Simulation summary

Calculations on Ni₈Fe₃(001) surface [#12] (8.6 Å film) with HSE12s (remark: doubtful: it includes the strain energy of another functional's geometry) yield a surface energy of 1.39 J/m².

Calculations on SnGeSeTe(11-20) surface [#160] (8.4 Å film) with LAK (remark: doubtful: it includes the strain energy of another functional's geometry) yield a surface energy of 0.15 J/m².

Calculations on Al6P5Sb [C2] with PBEsol+D3(BJ) yield a calculated widest gap near the Fermi level of 1.011 eV and a calculated gap between filled and empty levels of 1.011 eV.

With sX-LDA, we obtain for ZnInScSe₃ [#11] a calculated band gap of 1.29 eV.

Calculations on Ir₃LuB₂ [#191] with r2SCAN-L yield a density of states within about 0.4 eV of the Fermi level of 0.325 states/eV per atom.

Calculations on TaV2SnS8 [P2/m] with DFT (LDA) yield a density of states within about 0.4 eV of the Fermi level of 0.576 states/eV per atom, a spin polarisation near the Fermi level of 20.90 % and a largest spin moment on one atom of 0.828 μB.

Calculations on Sn substituting for Au in Nb3Au2 [I4/mmm] (1 in 10) with DFT-r2SCAN yield a lattice constant a of 3.411 Å, a lattice constant c of 15.35 Å, a mean distance from the doped site to its 14 nearest neighbours of 3.080 Å and a change in volume per atom of 0.950 %.

With rMS-RPBEl, we obtain for PtNi₆Ge₄ [#156] a density of states within about 0.4 eV of the Fermi level of 0.579 states/eV per atom.

With DFT-PBEsol, we obtain for ordered Ta₀.₅Nb₂.₅W [#139] a bulk modulus of 214 GPa.

With DFT-PBEsol, we obtain for CaLa2Ni4Ga2 [C2/m] (remark: without LO-TO splitting) a highest zone-center phonon frequency of 282 cm⁻¹.

Calculations on the (001) surface of Ni4Al [I4/m] (3.5 Å film) with DFT-PBEsol yield a density of states within about 0.2 eV of the Fermi level of 1.491 states/eV per atom.

Calculations on Fe2CoNi [R3m] with DFT-HSE06 yield a density of states within about 0.2 eV of the Fermi level of 0.429 states/eV per atom, a spin polarisation near the Fermi level of -51.72 % and a largest spin moment on one atom of 3.101 μB.

With DFT-PBEsol, we obtain for a neutral Zr vacancy defect (Vac_Zr) (next to 1 Ga, 12 Mn and 3 Zr) in GaMn₈Zr₃ [#156] (36-atom cell) a mean outward shift of the defect site's first shell of neighbours of -0.045 Å and a largest shift of a host atom of 0.294 Å.

Calculations on La₂CaTe₃ [#164] with r2SCAN+SOC yield a density of states within about 0.2 eV of the Fermi level of 0.454 states/eV per atom.

With EV93, we obtain for the (010) surface of CsCNSe [Pnma] (15.9 Å film) a calculated band gap of 3.46 eV.

Calculations on a (100)-cut slab of ZnRuBaP (about 8 Å thick (on the ordered crystal's own axes), with Fe for the outermost Ru) with DFT-PBEsol yield a mean distance to the nearest neighbour of 2.523 Å, a height between the outermost atoms of 6.320 Å and a distance from a replaced site to the nearest atom of the rest of the film of 2.203 Å.

With DFT-r2SCAN, we obtain for Hf₃Ge₂(101) surface [#127] (9.7 Å film) a calculated band gap of 0.00 eV. As measured, bulk Hf3Ge2 (P4/mbm) has a band gap of 0 eV (metallic, no gap).

With HISS, we obtain for Zn substituting for Pd (Zn_Pd) (next to 2 Cu, 2 In and 8 Pd) in InCuPd₆ [#123] (1 in 24) a density of states within about 0.4 eV of the Fermi level of 0.427 states/eV per atom.

With DFT-HSE06, we obtain for Fe₂MnF₈(101) surface [#121] (8.7 Å film) (remark: not the ground state) an ionization potential of 9.14 eV.

With DFT-r2SCAN, we obtain for the (110) surface of Ta5W [P4/mmm] (4.6 Å film) a work function of 4.69 eV.

Calculations on a neutral Sc vacancy defect (Vac_Sc) (site 5 of 6) in GaSc₆YN₈ [#25] (32-atom cell) with DFT-r2SCAN yield a mean outward shift of the defect site's first shell of neighbours of 0.097 Å and a largest shift of a host atom of 0.567 Å.

With mBEEF, we obtain for ordered K₀.₅Li₀.₅Br(010) surface [#63] (7.2 Å film) (remark: doubtful: it includes the strain energy of another functional's geometry) a surface energy of 0.27 J/m².

Calculations on MoW₆(101) surface [#139] (9.4 Å film) with DFT-r2SCAN yield a mean distance to the nearest neighbour of 2.627 Å, a distance between the film's outermost nuclei of 8.523 Å and a shortest distance between two atoms of 2.557 Å.

Calculations on RhZnYGe₂ [#119] with OFR2 yield a density of states within about 0.4 eV of the Fermi level of 0.423 states/eV per atom.

Calculations on a (001)-cut slab of MnYGe (about 14 Å thick (on the ordered crystal's own axes)) with LDA (VWN) yield a density of states within about 0.2 eV of the Fermi level of 0.637 states/eV per atom, a spin polarisation near the Fermi level of -43.60 % and a largest spin moment on one atom of 1.962 μB.

With r2SCAN+D3(BJ), we obtain for In substituting for Sc (In_Sc) in ScRbGeBr₆ [#149] (1 in 6) (remark: doubtful: it includes the strain energy of another functional's geometry) a substitution energy of 3.90 eV.

Calculations on RhCo₄SrP₂ [#71] with PET-OMat-S (machine-learned potential) yield a volume of 14.1 Å³ per atom.

Calculations on Tl substituting for Cd (Tl_Cd) in Zn₂CdTe₃ [#9] (1 in 6) with DFT-PBEsol (remark: doubtful) yield a net spin moment of the cell of 0.207 μB and a largest spin moment on one atom of 0.035 μB.

Calculations on Ag substituting for Cu (Ag_Cu) in Cu₃Au [#194] (1 in 18) with r2SCAN+SOC (remark: doubtful: it includes the strain energy of another functional's geometry) yield a substitution energy of 0.38 eV.

With HISS, we obtain for a freestanding sheet of Mo₂SSe₂Te [#8] (1 layer) a calculated band gap of 1.96 eV.

With PBEsol+D3(BJ), we obtain for Zn₂HgTe₃(010) surface [#9] (19.8 Å film) an ionization potential of 5.12 eV.

Calculations on Ti substituting for Ge (Ti_Ge) in Ge₂N₂O [#8] (1 in 12) with DFT-HSE06 yield a substitution energy of -3.18 eV.